First-principles data

Crystal; Space group; Case; Method; Remark; Result; observed
GaIn3Te2SeS; Cm, monoclinic; sheared by +6.75% between the [001] and [010] axes; r²SCAN+D3(BJ); without LO-TO splitting; highest phonon wavenumber at q = 0 (without LO–TO splitting) 287 cm⁻¹; -
hafnon (HfSiO4); -; ε_biax = -3% in the (001) plane; PET-OMat-S+D3(BJ) (machine-learned potential); -; V/N 10 Å³ per atom; unstrained HfSiO4 (I41/amd): volume 10.73 Å³/atom (diffraction)
CaBa4Se5; I4/mmm, tetragonal; -; PBEsol; -; Debye temperature (elastic) 226.1 K; -
Sn3S2Se; Immm, orthorhombic; in the unit cell of Pb3S2Se; r²SCAN; -; "average distance from each atom to its closest neighbor 2.987 Å; average distance from the Sn site to its 6 nearest neighbors 3.022 Å"; -
In2BaO4; I41/amd, tetragonal; -; HSE06; -; Debye temperature (elastic) 281.4 K; -
AlScN2; R-3m, rhombohedral; at 16 GPa; r²SCAN; -; V/N 9 Å³ per atom; -
ScKGeBr3Cl3; P1, triclinic; -; LAK; doubtful; hole effective mass (harmonic mean over directions) 2.596 m₀; -
PbPdS4; C2/m, monoclinic; -; LDA; -; V/N 20 Å³ per atom; -
AlCa2SbO6; C2/m, monoclinic; -; HSE06; -; min. optical phonon freq. at Γ (imag. as negative) 70.62 cm⁻¹; -
Ti2GeSSe5; P3m1, trigonal; -; rVV10; without LO-TO splitting; highest phonon wavenumber at q = 0 (without LO–TO splitting) 332 cm⁻¹; -
Cu3PtSr2; R-3m, rhombohedral; in the unit cell of Sr2PtPd3; HSE06; -; electronic density of states near the Fermi level (within about 0.2 eV) 0.339 states/eV per atom; -
LaPdSi; P63/mmc; -; PET-MAD-S 1.6 (machine-learned potential); without LO-TO splitting; highest phonon wavenumber at q = 0 (without LO–TO splitting) 276 cm⁻¹; -